DFT results

Q: What does DFT-HSE06 give for Mg2Cd2Zn2Se5S (C2)?
A: The calculated bandgap is 2.37 eV.

Task: estimate the sX-LDA result for GeP (P-3m1).
Answer: calculated bandgap 0.00 eV
As measured, GeP (C2/m) has a band gap of 0.9 eV.

Q: What does DFT-HSE06 give for Nb (Fddd, no. 70) (under an applied pressure of 3 GPa)?
A: The calculated bandgap is 0.00 eV.
In the lab, Nb (phase not stated) at ambient pressure shows a band gap of 0 eV (a metal, no gap).

Task: estimate the DD-RSH-CAM result for YAlI4 (C2/m).
Answer: calculated bandgap 1.66 eV

Task: estimate the DFT-HSE06 result for GaN2Nb (P3m1, no. 156).
Answer: calculated bandgap 0.00 eV

Task: estimate the BEEF-vdW result for CoIrMo2Ru2Si6 (Fmm2, no. 42) (+3.6% shear, axes [010] and [001]).
Answer: calculated bandgap 0.00 eV

Task: estimate the DFT-PBEsol result for PbS6Sn5 (C2/m, no. 12).
Answer: calculated bandgap 0.00 eV

Task: estimate the AM05 result for AuLaMn2 (R3m, no. 160) (remark: not the ground state).
Answer: calculated bandgap 0.00 eV

Task: estimate the WC result for AlAsGaSb (Pmm2, no. 25) (remark: doubtful: the gap is so narrow that the bands may be crossed or inverted).
Answer: calculated bandgap 0.12 eV

Task: estimate the r2SCAN0 result for CaCu2O4 (I41/a, no. 88) (constrained to the SrCu2O4 lattice).
Answer: calculated bandgap 2.95 eV

Task: estimate the DFT-HSE06 result for Au3CaSc2 (P4/mmm, no. 123) (constrained to the CaY2Au3 lattice).
Answer: calculated bandgap 0.00 eV

Q: What does DFT-r2SCAN give for F6PbZn (R-3, no. 148) (uniaxial strain ∥ [1-100]: +1%)?
A: The calculated bandgap is 2.54 eV.

Q: What does DFT-HSE06 give for InScZn (F-43m, no. 216)?
A: The calculated bandgap is 0.00 eV.

Task: estimate the RS-DDH result for yavapaiite-type GeO8P2Sr (C2/m, no. 12) (ε = +1% along [010], all other strain components zero).
Answer: calculated bandgap 8.11 eV

Task: estimate the DFT (LDA) result for Mg2AgAl (P63/mmc).
Answer: calculated bandgap 0.00 eV

Task: estimate the DFT-HSE06 result for WAlO4 (Cmmm) (-1% biaxial strain in the (001) plane).
Answer: calculated bandgap 0.00 eV

Task: estimate the LAK result for Mg3Se4Zn (R-3m, no. 166) (under an applied pressure of 10 GPa).
Answer: calculated bandgap 1.76 eV

Q: What does DFT-HSE06 give for CdF6Si (R-3, no. 148) (constrained to the HgSiF6 lattice)?
A: The calculated bandgap is 7.38 eV.

Q: What does r2SCAN-L give for LaAgAl6 (P4/mmm)?
A: The calculated bandgap is 0.00 eV.

Task: estimate the rSCAN result for cubic CNb (+5.4% shear, axes [110] and [001]).
Answer: calculated bandgap 0.00 eV
When unstrained CNb (Fm-3m) is measured, the band gap is 0 eV (a metal, no gap).

Q: What does HISS give for SrAg2GaSn (I4mm) (on the lattice of SrAg2GaGe)?
A: The calculated bandgap is 0.00 eV.

Q: What does DFT (LDA) give for Al2NP (Pmc21, no. 26) (under an applied pressure of 4 GPa)?
A: The calculated bandgap is 0.57 eV.

Task: estimate the HSE12s result for HfPtSe6Sn (R3, no. 146).
Answer: calculated bandgap 1.34 eV

Task: estimate the DFT-r2SCAN result for AsAu2BBa (I4mm, no. 107) (constrained to the BaIr2BAs lattice).
Answer: calculated bandgap 0.00 eV